Measurements on CO2 (Pa-3) at ambient pressure find a volume of 14.82 Å³/atom (150 K, diffraction). At the HSE06+D3 level, CO2 (P42/mnm) (at 4 GPa) shows an atomic volume of 12 Å3/atom.
At the r2SCAN-L level, Fe₃Co₂Ni (C2/m) (at p = 9 GPa) shows a density of states N(E) averaged over approximately EF ± 0.2 eV of 0.820 states/eV per atom, a spin polarisation near the Fermi level of -48.33 % and a largest atomic spin magnetic moment of 2.522 μB.
According to DFT (LDA), C8H7SbTe2 (P21) (-0.5% biaxial strain in the (001) plane) has a calculated minimum direct band gap of 0.599 eV.
According to hybrid DFT (HSE06), In₄AlP₃Sb₂ (Imm2) (at p = 8 GPa) has a calculated minimum direct band gap of 1.126 eV.
At the rev-vdW-DF2 level, PtPd2Se6 (C2/m) shows a density of states N(E) averaged over approximately EF ± 0.2 eV of 0.360 states/eV per atom.
According to HISS+SOC, C₆H₈As₂ (P2₁/c) has an electron band mass of 0.52 m₀.
According to HSE06+D3(BJ), ZrNiAs (Cmcm) (biaxially strained by +1.6% in the (001) plane) has a calculated band gap Eg of 0.0 eV.
At the SevenNet-0+D3(BJ) (machine-learned potential) level, Ba₃Sc₄O₉ (R-3) (remark: doubtful) shows a frequency of the lowest Γ-point optical mode (negative values denote imaginary frequencies) of 47.74 cm-1.